| compound | space group | system | theory | remark | result | lab value |
|---|---|---|---|---|---|---|
| lithium indium oxide | R-3m, no. 166 | -0.75% [0001] uniaxial strain | PBE+D3(BJ) | - | E_strain 0.253 meV/atom; uniaxial stress (+ tensile, − compressive) -0.988 GPa | - |
| tellurium diiodide | P42/mnm, no. 136 | at 2 GPa | PBE+D3(BJ) | - | volume per atom 41.0 Å3/atom | - |
| Sr2TiPbO6 | Fm-3m, no. 225 | - | SevenNet-l3i5 (machine-learned potential) | - | lowest Γ-point phonon frequency excluding acoustic modes (imaginary reported as negative) -166.1 cm-1 | - |
| Pb6S5Se | C2/m | at 8 GPa | DFT-PBEsol | - | unit-cell parameter a 12.78 Å; unit-cell edge length b 5.720 Å; lattice parameter c 8.102 Å; density 8.767 g cm⁻³; mean nearest-neighbour (NN) spacing 2.840 Å; minimum first-shell coordination distance d_min of Se 2.860 Å | - |
| ordered Si0.5Ge0.5 | Cm, no. 8 | +1% isotropic strain within the (001) plane | GFN1-xTB (tight binding) | doubtful: the gap is so narrow that the bands may be inverted | reciprocal of the direction-averaged inverse hole effective mass 0.183 m₀ | - |
| Ta4WTi2C7 | Cm | - | WC | - | D(E) averaged from about 0.4 eV below to about 0.4 eV above EF 0.315 states/eV per atom | - |
| Al4Sb3P | P-43m | on the lattice of Al4As3P | r2SCAN+D3(BJ) | - | elastic tensor component C11 160.9 GPa; elastic tensor component C12 122.0 GPa; elastic tensor component C44 -24.75 GPa | - |
| Zr2CTe | P63/mmc, no. 194 | - | SevenNet-0 (machine-learned potential) | without LO-TO splitting | ω_max(Γ) 371 cm-1 | - |
| B82 Ni2In | - | at 6 GPa | PET-OMat-S (machine-learned potential) | - | volume per atom 13.5 Å3/atom | Ni2In (P63/mmc) at ambient pressure: volume = 12.97 Å³/atom (diffraction) |
| rock-salt lead(II) selenide | - | +1% isotropic strain within the (111) plane | GW (G0W0 from PBE) | - | calculated direct band gap 0.629 eV | unstrained PbSe (rocksalt, Fm-3m): smallest direct gap = 0.29 eV (300 K) |
| ordered Ge0.25Si0.75O2 | C2, no. 5 | -1% isotropic strain within the (001) plane | DFT-PBEsol | - | longest O–X distance (X = first-shell neighbor) 1.761 Å; strain component in the direction normal to (001) -0.029 % | - |
| germanium monosulfide | Cmcm, no. 63 | - | HSE06@PBE | - | calculated direct band gap 1.414 eV | GeS (Pnma): smallest direct gap = 1.7 eV (single crystal, 20 K, photoreflectance) |
| hexagonal diamond tin | P63/mmc, no. 194 | - | PET-OMat-S (machine-learned potential) | - | volume per atom 36.8 Å3/atom | Sn (I41/amd): volume = 27.06 Å³/atom (298 K, diffraction) |
| ordered In0.8Ga0.2P | Cm, no. 8 | +3% isotropic strain within the (010) plane | PET-OMat-S+D3(BJ) (machine-learned potential) | - | E_strain 18.31 meV/atom; mean in-plane stress (negative in compression) 3.874 GPa | - |
| NiAs-type titanium monotelluride | P63/mmc, no. 194 | - | DFT-PBEsol | - | volume per atom 20.3 Å3/atom | volume = 20.34 Å³/atom (diffraction) |
| Li2PbSb2O7 | I4/mmm, no. 139 | - | MACE-MPA-0 (machine-learned potential) | without LO-TO splitting | ω_max(Γ) 704 cm-1 | - |
| ZrTi4N5 | Immm | +1% biaxial strain in the (001) plane | DFT-PBE | - | D(E) averaged from about 0.2 eV below to about 0.2 eV above EF 0.443 states/eV per atom; E_strain 3.189 meV/atom; mean in-plane stress (negative in compression) 5.211 GPa | - |
| ScGaAlN3 | I4mm, no. 107 | -3% [110] uniaxial strain | DFT-PBE | - | volume per atom 9.9 Å3/atom | - |
| manganese(II) orthosilicate | Fd-3m, no. 227 | - | DFT-PBEsol | not the ground state | largest atomic spin magnetic moment 4.354 μ_B | Mn2SiO4 (tephroite, Pnma): ordered moment = 4.33 μB (single crystal, for Mn, 20 K, M2 site, antiferromagnetic component, in applied magnetic field, polarized neutron diffraction) |
| Cd4S2SeTe | Pm | at 0.5 GPa | HSE06@PBE | - | calculated direct band gap 1.080 eV | - |
| ZrWO5 | Pm, no. 6 | - | PET-MAD-S 1.6 (machine-learned potential) | - | volume per atom 13.6 Å3/atom | - |
| ordered Mg0.25Zn0.75O | P-43m, no. 215 | -3% [001] uniaxial strain | PET-MAD-S 1.6+D3(BJ) (machine-learned potential) | - | volume per atom 11.6 Å3/atom | - |
| NaAgGa8 | C2/m, no. 12 | - | DFT (LDA) | doubtful | D(E) averaged from about 0.2 eV below to about 0.2 eV above EF 0.265 states/eV per atom | - |
| Rb4Cd2CS2 | P4/mmm | - | DFT (LDA) | doubtful: it includes the strain energy of another functional's geometry | formation energy from the elements -0.02 eV atom⁻¹ | - |